Calculated properties

Crystal, Space group, System, Theory, Calculated band gap [eV], experiment
ordered PbSi₀.₅Ge₀.₅N₂, P3m1, +1% biaxial strain in the (0001) plane, PBE+D3(BJ), 0.63, -
ordered Al₀.₇₅In₀.₂₅N, P4̄3m, -, PBE0, 4.32, -
AgYS₂, R3̄m, on the lattice of KYS2, DFT (PBE), 1.41, -
ordered BaZr₀.₅Ti₀.₅O₃, Fm3̄m, +1.5% biaxial strain in the (001) plane, GW (G0W0@PBE), 3.65, "unstrained BaZr0.5Ti0.5O3 (alloy, Pm-3m): band gap 3.3 eV (diffuse reflectance)"